| Crystal | Space group | System | Functional | Remark | Calculated band gap [eV] | experimental value |
|---|---|---|---|---|---|---|
| Al4 Ir3 Pt1(110) slab | No. 123 | 6.2 Å film | HSE06 hybrid DFT | - | 0.0 | - |
| Ga3 In1 S1 Te3 | No. 8 | - | HSE06+D3 | - | 1.3 | - |
| Ba2Cu2Cd2S5 | C2/m | (100) surface, 13.2 Å film | HSE06 hybrid DFT | - | 2.2 | bulk Ba2Cu2Cd2S5 (C2/m): band gap 2.21 eV (UV-vis diffuse reflectance) |
| Ge1 Hf1 Ir1(100) slab | No. 62 | 6.5 Å film | HSEsol | - | 0.0 | bulk Ge1 Hf1 Ir1 (Pnma): band gap 0 eV (a metal, no gap) |
| K2Na2Ag2SbBi | Pm | - | DFT (PBEsol) | - | 0.8 | - |
| Ba1 O8 Sn3 Sr1 | No. 8 | - | HSE06 hybrid DFT | - | 3.8 | - |
| Mn1 Re3 Si4 Sr4 | No. 121 | - | r2SCAN meta-GGA | not the ground state | 0.0 | - |
| Hg1 S1 Se3 Zn3(010) slab | No. 8 | 8.0 Å film | r2SCAN meta-GGA | - | 1.9 | - |